First-principles data

Crystal; Symmetry; Case; Theory; Remark; Volume [Å³/atom]; observed
In2Al4Se3S3; Cm; -; HSE06+D3(BJ); -; 23.8; -
Cs2SbOF5; I4mm; -; LDA; -; 19.9; -
magnesium orthovanadate; Cmce; +3.6% uniaxial strain along [001]; PET-MAD-S 1.6 (machine-learned potential); -; 11.2; -
cubic mercury telluride; F-43m; -0.5% uniaxial strain along [110]; TM; -; 34.8; unstrained HgTe (F-43m): volume = 33.85 Å³/atom (diffraction)
POBr; P4/nmm; -; HSE06+D3(BJ); -; 15.4; -
MgPt4PdSb; P4/mmm; -; PBEsol; -; 16.6; -
Li2Zn3Al; R-3m; -; PBEsol; -; 15.6; -
columbite-type tin dioxide; -; +2.4% biaxial strain in the (001) plane; LDA; -; 11.8; unstrained SnO2 (P42/mnm): volume = 11.97 Å³/atom (diffraction)
AgCuMgSnTe4; I-4; -1% uniaxial strain along [001]; LDA; -; 30.5; -
NbW; Cmmm; -; PBEsol; -; 16.4; -
molybdenum(III) oxide; R-3c; +1% uniaxial strain along [11-20]; HSE12s; -; 10.2; -
beryllium oxide; F-43m; at 8 GPa; PET-OMat-S+D3(BJ) (machine-learned potential); -; 6.7; BeO (P63mc) at ambient pressure: volume = 6.90 Å³/atom (diffraction)
ZnSiBi2; I-42d; -; HSE06; -; 30.6; -
TiNbRu4Rh2Al4; C2/m; -; r2SCAN+D3(BJ)-ATM; -; 13.8; -
silicon diselenide; Pa-3; -; rev-vdW-DF2; -; 19.8; SiSe2 (Ibam): volume = 28.25 Å³/atom (diffraction)
Zn3CdS4; Pm-3m; -; SevenNet-0 (machine-learned potential); -; 17.9; -
B3 beryllium selenide; -; +1.2% biaxial strain in the (111) plane; GFN1-xTB (tight binding); -; 17.4; -
Ta3Ni2; I4/mmm; -; BEEF-vdW; -; 15.5; -
YAu2Ge2; I4/mmm; at 6 GPa; PET-OMat-S (machine-learned potential); -; 19.2; -
TiPd2Sb; P4/mmm; -; r2SCAN+SOC; -; 16.6; -
Hf3Sb2; R-3m; -; r2SCAN; -; 24.1; -
NbOIBr; P1; -; r2SCAN+D3(BJ); -; 25.6; -
CGeSi8; R3m; -; PBEsol; -; 18.3; -
NiSi; Pmmn; -; PET-MAD-S 1.6 (machine-learned potential); -; 11.3; NiSi (Pnma): volume = 12.15 Å³/atom (diffraction)
Co2AgAl2; C2/m; -; HSEsol; doubtful; 13.8; -
CuGePSe; R3m; -; r2SCAN; -; 20.3; -
AgGeSiAsP2; P1; -; PBEsol; -; 20.7; -
TlSiP; R3m; -; PBEsol; -; 24.3; -
rhenium diboride; P63/mmc; -; r2SCAN+rVV10; -; 8.8; -
Li2O; Pnma; -1.2% biaxial strain in the (001) plane; vdW-DF2; -; 8.2; unstrained Li2O (Fm-3m): volume = 8.23 Å³/atom (diffraction)
LaRhP; I41md; -2.4% uniaxial strain along [110]; optB88-vdW; -; 20.9; -
Ag2CuPS4; I-4; -; LDA; -; 18.9; -